DFT results

Within WC, a neutral In-on-Sc antisite (12-fold site) in Sc5InAl2 in I4/mcm (32-atom cell) is found to have an average DOS within approximately ±0.4 eV of the Fermi level of 1.085 states/eV per atom. Within r²SCAN+D3(BJ)-ATM, Ga8BiSe7 in P-3m1 (middle pair) (remark: doubtful: the cell, or its vacuum, may be too small for this result) is found to have an E(pair) − E(isolated defects) of -0.158 eV. Within HSE06, a thin film exposing the (11$\bar{2}$0) face of Ni$_{2}$Ga$_{2}$Al (≈8-Å-thick layer, indices in the ordered crystal's lattice basis) is found to have a work function of 4.77 eV. Within HISS, Nb$_{5}$W$_{3}$ in Cmmm is found to have an average volume per atom of 16.9 A^3/atom. Zr substituting for Ti in Ti2FePt in P4/mmm (1 in 16) was studied in HSE06, where its average DOS within approximately ±0.4 eV of the Fermi level equals 0.517 states/eV per atom. Within HSE06, TlAlI$_{4}$ in P2$_{1}$/c is found to have a theoretical largest spacing between adjacent energy levels near the Fermi level of 4.427 eV and a theoretical HOMO-LUMO gap of 4.427 eV. The As$_{Se}$ defect (site 1 of 7) in ordered PtSe$_{1.75}$Te$_{0.25}$ in P3m1 (1/21 substitution) was studied in r²SCAN-L, where its average DOS within approximately ±0.4 eV of the Fermi level equals 0.250 states/eV per atom. a MnCu$_{2}$Zn$_{6}$(010) slab in C2/m (3.8 Å slab) was studied in r2SCAN (remark: not the ground state), where its theoretical band gap equals 0.00 eV. Within HISS, HfSn$_{3}$S$_{7}$Te in P3m1 is found to have an average DOS within approximately ±0.4 eV of the Fermi level of 0.081 states/eV per atom. Experimentally, bulk TeO3 (VF3-type rhombohedral (phase I, beta-TeO3), R-3c) has a band gap of 3.25 eV (powder). a TeO$_{3}$(10$\bar{1}$0) slab in R$\bar{3}$c (5.7 Å slab) was studied in HSE06, where its theoretical band gap equals 2.52 eV. Within HSE06, the (010) surface of Ag2CrGaF8 in Cmmm (3.8 Å film) is found to have an ionization potential of 8.11 eV. Within PBEsol, Au$_{4}$Ag$_{2}$Li$_{3}$ in C2/m is found to have an average DOS within approximately ±0.4 eV of the Fermi level of 0.247 states/eV per atom. A neutral Ta interstitial in YTaGe in I4/mmm (30-atom cell) was studied in r2SCAN, where its average DOS within approximately ±0.4 eV of the Fermi level equals 0.646 states/eV per atom. Experiment gives LuVO4 (I41/amd) a volume of 12.80 Å³/atom (298 K, diffraction). scheelite-type LuVO4 in I41/a was studied in HSE06, where its average volume per atom equals 11.4 A^3/atom. Within r2SCAN, the neutral Li$_{i}$ defect in Sr$_{2}$InTaO$_{6}$ in C2/m (30-atom simulation cell) is found to have a largest host-atom relaxation distance of 0.634 Å. Within SevenNet-l3i5 (machine-learned potential), CsRbPdH$_{4}$ in P$\bar{4}$n2 is found to have a ΔE$_{f}$ of -0.27 eV per atom.